DFT results

compound & symmetry & case & method & remark & result & expt. \\
\hline
KNbSe$_3$ & R3m & - & DFT-LDA & doubtful: the cell is unstable against strain in DFT & second-order elastic constant C$_{11}$ 37.57 GPa; second-order elastic constant C$_{12}$ 92.25 GPa; second-order elastic constant C$_{13}$ 38.79 GPa; second-order elastic constant C$_{33}$ 71.49 GPa; second-order elastic constant C$_{44}$ -141.1 GPa & - \\
InAlAsBi & P3m1 & in the InAlAsSb lattice & DFT-LDA & - & density of states N(E) averaged over approximately E$_F$ ± 0.2 eV 0.136 states/eV per atom & - \\
Ge2Sc2Te5 & P3m1 & - & SCAN & - & theoretical band gap E$_g$ 0.00 eV & - \\
Hf2SSe2Te & P3m1 & P3m1 order with 20% unlike pairs & GGA-PBE & - & density of states N(E) averaged over approximately E$_F$ ± 0.4 eV 0.174 states/eV per atom & - \\
CSi$_{11}$ & Pmm2 & - & PET-OMAD-S (machine-learned potential) & - & cell volume per atom 18.1 Å^3/atom & - \\
cubic CoSe$_2$ & Pa$\bar{3}$ & - & DFT-LDA & - & net magnetic moment μ 0.00 μB per atom & - \\
LiI & Fm$\bar{3}$m & - & HSE06@PBE & - & theoretical band gap E$_g$ 5.28 eV & band gap 5.9 eV \\
InSe & - & ultrathin sheet, biaxial strain ε$_∥$ = +1.5% & HSE06@PBE & - & VBM depth below vacuum 6.31 eV & - \\
Pt4Au3Ag2Sn3 & P-3m1 & - & MACE-MPA-0 (machine-learned potential) & without LO-TO splitting & ω$_{max}$(Γ) 149 1/cm & - \\
SrPb$_2$Si$_2$ & P$\bar{3}$m1 & - & MACE-MPA-0 (machine-learned potential) & without LO-TO splitting & ω$_{max}$(Γ) 181 1/cm & - \\
Sr$_3$Hf$_3$Al$_{16}$ & C2/m & - & rSCAN & - & density of states N(E) averaged over approximately E$_F$ ± 0.4 eV 0.369 states/eV per atom & - \\
rock-salt YbSe & Fm-3m & +2% biaxial strain in the (001) plane & GGA-PBE & - & cell volume per atom 26.2 Å^3/atom & unstrained YbSe (Fm-3m): volume 26.09 Å³/atom (diffraction) \\
wurtzite GaAs & - & - & GGA-PBE & - & cell volume per atom 23.7 Å^3/atom & GaAs (F-43m): volume 22.59 Å³/atom (diffraction) \\
calcite-type ScBO3 & R-3c & at 6 GPa & GGA-PBE & - & lowest ω$_{opt}$(Γ) (< 0 if imaginary) 173.6 1/cm; average ε$_∞$ 3.910 & - \\
RuNiGe2 & P21 & at 4 GPa & DFT-LDA & - & Fermi-level density of states 0.150 states/eV per atom & - \\
Pb3ZrTi2O9 & Cmmm & at 7.5 GPa & r2SCAN meta-GGA & - & electron effective mass 0.72 m_0 & - \\
Ir2PtNiAl4 & Pm & on the lattice of Ir2PtNiSi4 & GGA-PBE & - & density of states N(E) averaged over approximately E$_F$ ± 0.2 eV 0.419 states/eV per atom & - \\
CsW$_2$N$_6$ & Fd$\bar{3}$m & at 10 GPa & GGA-PBE & - & cell volume per atom 15.5 Å^3/atom & - \\
InGaAlSb3 & P3m1 & - & GGA-PBEsol & - & bulk modulus K 49 GPa & - \\
VTiCN & P4/mmm & -2% axial strain in the [001] direction & PET-OMAD-S (machine-learned potential) & - & energy difference ΔE with respect to the unstrained lattice 6.998 meV atom⁻¹; longitudinal stress in uniaxial tension (+) or compression (−) -12.89 GPa & - \\
Ba$_2$NbSnO$_6$ & P4/mmm & biaxial ε$_∥$ = +0.8%, (110) plane & GGA-PBE & - & out-of-plane strain ε$_⊥$ for the (110) orientation -0.473 % & - \\
ordered Hf$_{0.5}$Zr$_{0.5}$O$_2$ & Pc & - & GLLB-SC & - & electron effective mass 1.78 m_0 & - \\
Hf$_2$Ti$_2$C$_3$N & R3m & -0.8% axial strain in the [1$\bar{1}$00] direction & PET-OMAD-S (machine-learned potential) & - & cell volume per atom 10.9 Å^3/atom & - \\
ordered InSe$_{0.5}$S$_{0.5}$ & P$\bar{6}$m2 & - & PET-OMAD-S+D3(BJ) (machine-learned potential) & - & second-order elastic constant C$_{44}$ 13.58 GPa; ν$_H$ 0.292 & - \\
Ta$_2$O$_5$ & Pmmn & biaxial ε$_∥$ = +1%, (100) plane & GGA-PBEsol & - & unit-cell edge length a 3.815 Å; unit-cell edge length b 13.15 Å; c-axis lattice parameter 3.905 Å; theoretical density 7.494 g/cm³; average nearest-neighbor distance 1.913 Å; minimum first-shell distance around Ta 1.877 Å & unstrained Ta2O5 (tantite): density 8.45 g/cm³ (calculated from X-ray cell) \\
Lu$_2$Ge$_2$O$_5$ & P$\bar{3}$m1 & at 1.5 GPa & GGA-PBE & doubtful & cell volume per atom 14.3 Å^3/atom & - \\
MnTe & Cmc21 & - & PET-OMat-S (machine-learned potential) & doubtful & cell volume per atom 32.3 Å^3/atom & MnTe (P63/mmc): volume 26.62 Å³/atom (diffraction) \\
HfTiO4 & P-4m2 & - & GGA-PBE & doubtful & hole effective mass (harmonic mean over directions) 1.233 m_0 & - \\
Cu$_2$In$_2$S$_3$Se & C2 & uniaxial strain ∥ [010]: +1%, transverse dimensions constant & PET-OMAD-S+D3(BJ) (machine-learned potential) & without LO-TO splitting & ω$_{max}$(Γ) 318 1/cm & - \\
MoNb4N5 & Immm & - & PBE+SOC & doubtful: it includes the strain energy of another functional's geometry & formation energy per atom -0.99 eV per atom & - \\
BaPbZr$_2$O$_6$ & Fm$\bar{3}$m & - & GGA-PBEsol & - & electron effective mass 0.37 m_0 & - \\
GeSiN$_2$O & P2$_1$ & (010)-plane biaxial strain: +1.5%, cell clamped out of plane & GGA-PBEsol & without LO-TO splitting & ω$_{max}$(Γ) 972 1/cm & - \\